Calculated properties

DD-RSH-CAM gives AgITe₃ (Pmna, orthorhombic) a calculated widest gap near the Fermi level of 1.917 eV and a calculated gap between filled and empty levels of 1.917 eV.
HSE06 hybrid DFT predicts that AgC₂Cs (P4₂/mmc, tetragonal) has a calculated widest gap near the Fermi level of 3.561 eV and a calculated gap between filled and empty levels of 3.561 eV.
HSE06+D3(BJ) gives an iridium substitutional on tin (Ir_Sn) in 1T-stannic selenide (on 1 of 9 sublattice sites) a calculated widest gap near the Fermi level of 1.146 eV and a calculated gap between filled and empty levels of 0.000 eV. In the lab, SnSe2 (P-3m1) shows a band gap of 1.03 eV (n-type).
r2SCAN meta-GGA predicts that the neutral zinc vacancy (V_Zn) (next to 4 Se) in CdSSe₄Zn₄ (I4̄m2, tetragonal) (calculated in a cell of 30 atoms) has a calculated widest gap near the Fermi level of 1.700 eV and a calculated gap between filled and empty levels of 0.000 eV.
r2SCAN meta-GGA gives a nitrogen substitutional on sulfur (N_S) (site 5 of 7) in Mg₄S₇SeZn₄ (Pm, monoclinic) (on 1 of 14 sublattice sites) a calculated widest gap near the Fermi level of 2.839 eV and a calculated gap between filled and empty levels of 0.000 eV.
HSE06 hybrid DFT predicts that a silver substitutional on magnesium (Ag_Mg) in C₂K₂MgO₆ (R3̄m, rhombohedral) (on 1 of 4 sublattice sites) has a calculated widest gap near the Fermi level of 5.132 eV, a calculated gap between filled and empty levels of 0.530 eV, a net spin moment of the cell of 1 μB and a largest spin moment on one atom of 0.517 μB.
HSE06 hybrid DFT predicts that a neutral O interstitial in In4Ga3BP8 (P2) (32-atom cell) has a calculated widest gap near the Fermi level of 1.716 eV and a calculated gap between filled and empty levels of 1.716 eV.
r2SCAN+rVV10 predicts that Cd₄SeTe₃ (Pm, monoclinic) has a calculated widest gap near the Fermi level of 0.838 eV and a calculated gap between filled and empty levels of 0.838 eV.
HSE06 hybrid DFT predicts that a gallium substitutional on copper (Ga_Cu) in 2H-copper(I) aluminate (on 1 of 8 sublattice sites) (remark: doubtful) has a calculated widest gap near the Fermi level of 0.658 eV.
B1WC predicts that AgF₆FeRb₂ (Fm3̄m, cubic) (remark: not the ground state) has a calculated widest gap near the Fermi level of 2.652 eV, a calculated gap between filled and empty levels of 2.652 eV and a largest spin moment on one atom of 4.250 μB.
HSE06 hybrid DFT predicts that Se substituting for Cl (12-fold site) in Ba2SrCl6 (P-62m) (1 in 36) has a calculated widest gap near the Fermi level of 2.582 eV, a calculated gap between filled and empty levels of 1.701 eV and a net spin moment of the cell of 1 μB.
r2SCANh gives a tungsten substitutional on chromium (W_Cr) in K₂Cr₂O₇ (potassium dichromate(VI)) (C2/c, monoclinic) (on 1 of 8 sublattice sites) a calculated widest gap near the Fermi level of 3.937 eV and a calculated gap between filled and empty levels of 3.937 eV.
vdW-DF2 predicts that Ba₁₂PSr₃Te₁₄ (Fmm2, orthorhombic) has a calculated widest gap near the Fermi level of 1.533 eV and a calculated gap between filled and empty levels of 0.000 eV.
AM05 gives GeSi₅ (Pmm2, orthorhombic) a calculated widest gap near the Fermi level of 0.405 eV and a calculated gap between filled and empty levels of 0.405 eV.
HSE06 hybrid DFT gives NaTaO3 (Cmcm) a calculated widest gap near the Fermi level of 3.835 eV and a calculated gap between filled and empty levels of 3.835 eV. Experiment gives NaTaO3 (perovskite, Pnma) a band gap of 4.0 eV (powder, solid-state synthesis at 850 °C).
RS-DDH gives a bromine substitutional on chlorine (Br_Cl) in BClH₄Na₂O₄ (P4/nmm, tetragonal) (on 1 of 4 sublattice sites) a calculated widest gap near the Fermi level of 9.034 eV and a calculated gap between filled and empty levels of 9.034 eV.
WC gives an indium substitutional on zinc (In_Zn) in Ga₂Se₆Zn₃ (R3, rhombohedral) (on 1 of 9 sublattice sites) a calculated widest gap near the Fermi level of 1.020 eV and a calculated gap between filled and empty levels of 0.000 eV.
HSE06 hybrid DFT gives Al₄BGaP₆ (P1, triclinic) a calculated widest gap near the Fermi level of 1.823 eV and a calculated gap between filled and empty levels of 1.823 eV.
HSE06 hybrid DFT predicts that an antimony substitutional on zinc (Sb_Zn) in HgMg₂S₄Zn (I4̄2m, tetragonal) (on 1 of 5 sublattice sites) has a calculated widest gap near the Fermi level of 1.869 eV and a largest spin moment on one atom of 0.058 μB.
HSE06 hybrid DFT predicts that a neutral selenium-on-thallium antisite defect (Se_Tl) in CuSeTl (P4/nmm, tetragonal) (calculated in a cell of 24 atoms) has a calculated widest gap near the Fermi level of 0.866 eV and a calculated gap between filled and empty levels of 0.000 eV. As measured, CuSeTl (P4/nmm) has a band gap of 0.56 eV (polycrystal, doped, Arrhenius fit of Hall carrier density).
HSE06 hybrid DFT gives LuNbO₆Sr₂ double perovskite a calculated widest gap near the Fermi level of 4.874 eV and a calculated gap between filled and empty levels of 4.874 eV.
HSE06 hybrid DFT gives a cadmium substitutional on mercury (Cd_Hg) (site 1 of 3) in Hg₃Te₇Zn₄ (P1, triclinic) (on 1 of 6 sublattice sites) a calculated widest gap near the Fermi level of 1.139 eV and a calculated gap between filled and empty levels of 1.139 eV.
r2SCAN+D3(BJ)-ATM gives CdZn5O6 (C2/m) a calculated widest gap near the Fermi level of 1.139 eV and a calculated gap between filled and empty levels of 1.139 eV.
optB88-vdW predicts that a phosphorus substitutional on oxygen (P_O) (site 1 of 4) in La₂NbO₈Ta (P2, monoclinic) (dopant: P, 6.25%) has a calculated widest gap near the Fermi level of 1.127 eV and a calculated gap between filled and empty levels of 0.169 eV.